crystal, space group, case, observed, method, calculated band gap [eV]
rhombohedral CaPdO3, No. 148, -, -, mTASK, 1.94
monoclinic Sn2S5, No. 12, -, -, HSE06, 1.37
tetragonal ScRuZn2, No. 139, -, -, HSE06, 0.00
triclinic Y5ScWO12, No. 1, -, -, r²SCAN+rVV10, 3.57
Ba2TlTaO6, Fm-3m, +1.6% uniaxial strain along [001], -, HSE06, 3.94
monoclinic AlInGa2N2As2, No. 6, +3% biaxial strain in the (001) plane, -, r²SCAN+SOC, 0.25
tetragonal YHfCu4, No. 123, -, -, HSE06, 0.00
monoclinic BaSr2CaSe4, No. 10, "-3% uniaxial strain along [100], other dimensions held", -, HSE06, 2.82
monoclinic WMo2STe3Se2, No. 8, -3% biaxial strain in the (001) plane, -, RS-DDH, 1.30
trigonal HfSeTe, No. 156, -, -, HISS+SOC, 0.19
trigonal Pt4S2Se5Te, No. 156, +1% biaxial strain in the (0001) plane, -, LDA, 0.00
tetragonal CdGa2O4 (cadmium gallate), No. 111, -, "CdGa2O4 (Fd-3m): band gap 3.5 eV (powder, diffuse reflectance)", r²SCAN+D4, 2.04